At the r2SCAN, from the Fermi surface level, AlTa4Te4 [Pbam, orthorhombic] shows an average Drude plasma frequency of 1.50 eV.
According to r²SCAN, ZrOsSb [F-43m, cubic] has an elastic shear modulus of 57 GPa and a Young's modulus E of 153 GPa.
According to r2SCAN+DMFT at 600 K with a fixed double counting, La2Fe2Si2N [C2/m] has a relative change in ρ at one-tenth of the assumed scattering rate of 72 %.
As measured, InGa4N5 (alloy, P63mc) has a thermal conductivity of 4.7 W/(m K) (film, doped, 125 nm, along c, 295 K, time-domain thermoreflectance). At the HSE level, InGa4N5 [I-4m2, tetragonal] (temperature: 300) shows a κL along the highest-κL direction (BTE, HSE06, 300 K) of 111.49 W/(m·K), a HSE06-BTE average κ_lat at room temperature with no isotope scattering of 109.36 W/(m·K), a 4ph share of the total scattering rate of heat-carrying phonons at room temperature (HSE06 phonon BTE) of 5.0 %, a phonon mean free path at 50% cumulative lattice thermal conductivity at room temperature (BTE, HSE06) of 164.9 nm, a lattice thermal conductivity along the a axis at room temperature from the Boltzmann transport equation with HSE06 of 111.49 W/(m·K) and a b-axis lattice thermal conductivity at room temperature (HSE06, phonon BTE) of 111.49 W/(m·K).
At the HSE level, PrDyBiO4Cl [P4mm, tetragonal] shows a mean atomic volume of 17.6 Å³ per atom.
At the r²SCAN level, GdBiFe2O6 [R3, rhombohedral] shows a calculated density of 7.93 g/cm³, a formation energy with respect to competing phases of 48 meV atom⁻¹ and an E_coh of 5.35 eV atom⁻¹.
At the r²SCAN level, LaY(BF4)6 [R-3, rhombohedral] shows an elastic shear modulus of 10 GPa and a Young's modulus E of 24 GPa.
At the r²SCAN level, Mg6B2N [P-6m2] shows a phonon-limited resistivity at room temperature along the most conductive direction (r2SCAN) of 12.43 μΩ cm, a resistivity anisotropy ρ_max/ρ_min (r2SCAN) of 15.94, a phonon contribution to the resistivity at 77 K (Ziman formula, r2SCAN meta-GGA) of 1.14 μΩ cm, a r2SCAN phonon-limited TCR at room temperature of 0.484 % per K, a Drude mean free time of electrons at room temperature from the r2SCAN functional of 17.1 fs and an intraband plasma energy at the r2SCAN level of 3.97 eV.
At the r²SCAN level, a (123)-oriented surface of MgFe2AlN4 [I-4, tetragonal] shows a specific surface energy of 1.78 J m⁻².
As measured, K2NiF6 (Fm-3m) has a formation enthalpy of -1963 kJ/mol (at 298 K, by solution calorimetry). According to r²SCAN, K2NiF6 [P6_3mc, hexagonal] has an enthalpy of formation of -2.50 eV atom⁻¹.
At the GGA-PBEsol level, a (211)-oriented surface of LiMg6N4 [P-43m, cubic] (remark: perhaps lowered by a distortion) shows a specific surface energy of 0.15 J m⁻².
At the r²SCAN level, Sr2Bi2ZnTi3O12 [R3, rhombohedral] shows a calculated density of 6.63 g/cm³, a formation energy with respect to competing phases of 33 meV atom⁻¹ and an E_coh of 5.58 eV atom⁻¹.
According to r2SCAN+rVV10, CaAl2Sb2 [R-3m, rhombohedral] has a calculated density of 3.98 g/cm³, a formation energy with respect to competing phases of 47 meV atom⁻¹ and an E_coh of 3.58 eV atom⁻¹.
According to HSE, GdAgO3 [Pbcm, orthorhombic] has a calculated band gap Eg of 2.88 eV.
According to r²SCAN, ScAg7As [P4/nmm, tetragonal] has a mean atomic volume of 17.9 Å³ per atom.
According to GGA-PBEsol, PbTa2O6 [Pnma, orthorhombic] has an elastic shear modulus of 71 GPa and a Young's modulus E of 181 GPa.
According to Boltzmann equation in the hybrid HSE06, RhIr3S6 [R3, rhombohedral] (temperature: 300) has a direction-averaged lattice thermal conductivity κ_lat at room temperature from the HSE06 phonon BTE of 34.21 W/(m·K), a lowest principal lattice thermal conductivity (LTC) at room temperature from an HSE06 phonon BTE calculation of 33.46 W/(m·K), a κL anisotropy (max/min) at room temperature from the HSE06 phonon BTE of 1.07, an average phonon broadening relative to mode frequency at room temperature from the BTE with the HSE06 hybrid functional of 0.25 % and a relative coherence contribution to the lattice thermal conductivity at room temperature (BTE, HSE06) of 0.20 %.
At the Boltzmann equation in the hybrid HSE06 level, Ca2PtO4 [Pbam, orthorhombic] (temperature: 300) shows a direction-averaged lattice thermal conductivity κ_lat at room temperature from the HSE06 phonon BTE of 15.94 W/(m·K), a phonon thermal conductivity κph at room temperature in the direction of poorest heat conduction, calculated with HSE06 of 7.28 W/(m·K), a lattice thermal conductivity anisotropy κ_max/κ_min at room temperature (HSE06) of 4.1, a mean fractional phonon linewidth ⟨Γ/ω⟩ at room temperature from HSE06 of 1.2 % and a relative coherence contribution to the lattice thermal conductivity at room temperature (BTE, HSE06) of 2.00 %.
At the r2SCAN, from the optical spectrum level, CaGaN [P4/nmm, tetragonal] shows a Drude plasma frequency of 4.22 eV.
According to HSE, MgGaSiAs3 [Cc, monoclinic] has a calculated band gap Eg of 1.20 eV.
According to r2SCAN+U, NiPt3O6 [Cmmm, orthorhombic] has a compression modulus of 222 GPa.
At the r²SCAN level, a (130)-oriented surface of SiP [I4/m, tetragonal] (remark: perhaps lowered by a distortion) shows a specific surface energy of 0.96 J m⁻².
According to HSE, TlAgZn2As2Se6 [I222] has a calculated minimum vertical gap between the valence and conduction bands of 2.09 eV.
At the HSE level, Be2Ge3O8 [Pmn2_1, orthorhombic] shows a calculated band gap Eg of 3.90 eV.
At the HSE level, MgCdSb4 [F222] shows a calculated minimum vertical gap between the valence and conduction bands of 1.31 eV.
According to GGA-PBEsol, LiMgTi2TaC2O3 [R3m, rhombohedral] has a ρph(300 K) along the most conductive axis of 21.89 μΩ cm, a ratio of the resistivity along the least conductive direction to that along the most conductive of 396.77, a resistivity due to phonon scattering at 77 K, calculated with Ziman's formula of 2.64 μΩ cm, a temperature coefficient of the phonon-limited resistivity at room temperature of 0.448 % per K, a Drude transport lifetime τtr at room temperature of 11.3 fs and a plasma frequency (PBEsol) of 3.63 eV.
At the r2SCAN, quasi-harmonic to first order level, CaB2C14 [Fmm2, orthorhombic] shows a mean linear thermal expansion coefficient at room temperature from r2SCAN of 3.1 ×10⁻⁶ K⁻¹, an average linear thermal expansion coefficient from 300 to 1000 K calculated with r2SCAN of 4.7 ×10⁻⁶ K⁻¹, a r2SCAN-calculated mean Grüneisen constant at room temperature of 0.22 and an isochoric temperature derivative of pressure at room temperature from r2SCAN of 0.30 MPa/K.
According to r2SCAN, for one domain at 0 K, LiYMgMoN4 [Pc, monoclinic] has an absolute c-axis piezoelectric strain coefficient d33 of 183.9 pC/N.
At the r2SCAN+rVV10 level, BaPrAuS3 [Cmcm, orthorhombic] shows a calculated density of 6.28 g/cm³ and a formation energy with respect to competing phases of 30 meV atom⁻¹.
According to HSE, SnRe2O6 [P-31m] has a calculated minimum vertical gap between the valence and conduction bands of 1.15 eV and a calculated Eg (with SOC) of 0.67 eV.
At the r2SCAN+rVV10 level, YAsO3 [P2_1/m, monoclinic] shows a calculated density of 5.67 g/cm³ and an E_coh of 5.83 eV atom⁻¹.
At the r²SCAN level, a (10-11)-oriented surface of La2YMg2 [R-3m, rhombohedral] shows a specific surface energy of 0.88 J m⁻².